Simulation summary

MACE-MPA-0 (machine-learned potential) predicts that orthorhombic Sc2FeRuIn2 in Amm2, orthorhombic (+3.6% uniaxial strain along [100], other dimensions held) has a lowest optical phonon at the zone centre (negative if imaginary) of 72.12 cm⁻¹. HSE06 hybrid DFT predicts that orthorhombic LiRhF4 in Cmmm, orthorhombic (+1.2% uniaxial strain along [010]) has a volume of 12 Å³/atom. DFT (PBEsol) predicts that rhombohedral SrMgC2O6 in R-3, rhombohedral (remark: without LO-TO splitting) has a highest zone-center phonon frequency of 1441 cm-1. r2SCAN+D3(BJ) gives rhombohedral Ag2TeI6 in R-3, rhombohedral a computed band gap of 1.6 eV. r2SCAN+rVV10 gives monoclinic InSeO3F in P2_1/m, monoclinic a volume of 15 Å³/atom. PET-OMAD-S (machine-learned potential) gives trigonal ScAl5N6 in P3m1, trigonal a bulk modulus of 182 GPa. PET-OMat-S (machine-learned potential) gives RbMgAsBr6 in P312 a volume of 37 Å³/atom. DFT (PBEsol) predicts that monoclinic InGa2NAs2 in Cm, monoclinic has a formation energy of -0.1 eV/atom. r2SCAN meta-GGA gives Co2Al2Ge in P-3m1 a resistivity from phonons at 300 K (in the basal plane) of 9.873 μΩ cm, a resistivity from phonons at 300 K (along c) of 17.01 μΩ cm, an electron-phonon coupling constant λ of 0.220 and an electrons' mean free path at 300 K of 9.953 nm. r2SCAN meta-GGA gives LaGaAl in P63/mmc an elastic constant C33 of 104.5 GPa, an elastic constant C44 of 54.72 GPa, a Poisson's ratio (Hill average) of 0.188, a longitudinal speed of sound in a polycrystal of 5.187 km/s, a transverse speed of sound in a polycrystal of 3.216 km/s and an elastic Debye temperature of 362.3 K. r2SCAN meta-GGA predicts that tetragonal Fr2K2OCl2 in I4/mmm, tetragonal has a formation energy of -1.8 eV/atom. PET-OMAD-S (machine-learned potential) gives Ga5Al3Sb7As in Pm a longitudinal speed of sound in a polycrystal of 4.202 km/s, a transverse speed of sound in a polycrystal of 2.377 km/s and an elastic Debye temperature of 259.2 K. rMS-RPBEl gives Li2LuBiTe4 in P2/m a volume of 29 Å³/atom. r2SCAN meta-GGA predicts that rhombohedral MgCdPt2O6 in R3, rhombohedral (on the lattice of MgZnPt2O6) (remark: without LO-TO splitting) has a highest zone-center phonon frequency of 705 cm-1. r2SCAN meta-GGA gives kotulskite (PdTe) (-2.4% biaxial strain in the (10-10) plane) a lowest optical phonon at the zone centre (negative if imaginary) of 53.19 cm⁻¹, an electron-phonon coupling constant λ of 0.608 and an electrons' mean free path at 300 K of 5.402 nm. In the lab, unstrained PdTe (P63/mmc) shows an electron–phonon coupling constant of 0.7 (polycrystal, by McMillan's formula, McMillan formula from Tc and a Debye temperature of 200 K). HISS predicts that tetragonal Sr2CuO4 in I4/mmm, tetragonal has a computed band gap of 0.0 eV. SOGGA11 predicts that TiSi2C3 in P63mc (+1% uniaxial strain along [0001]) has a volume of 11 Å³/atom. PET-OMat-S (machine-learned potential) predicts that VTiSn2C4 in P3m1 has a formation energy of 0.5 eV/atom. DFT-LDA gives orthorhombic Ti6Cd2Cu in Fmmm, orthorhombic (+2.25% uniaxial strain along [010]) a computed band gap of 0.0 eV. DFT (PBEsol) gives rhombohedral RbIBr2 in R-3m, rhombohedral (remark: without LO-TO splitting) a highest zone-center phonon frequency of 170 cm-1. HSE06 hybrid DFT predicts that tetragonal Ru2AgGa4 in I4/mmm, tetragonal has a computed band gap of 0.0 eV. r2SCAN+SOC predicts that triclinic CdAlGaSe3Te in P1, triclinic (-1.5% biaxial strain in the (100) plane) has a volume of 27 Å³/atom. r2SCAN meta-GGA predicts that monoclinic K2CaTiS4 in P2/m, monoclinic has a mean electron effective mass of 0.82 m_e. MACE-MPA-0 (machine-learned potential) gives tetragonal ZrMoZn6 in P4/mmm, tetragonal a formation energy of 0.0 eV/atom.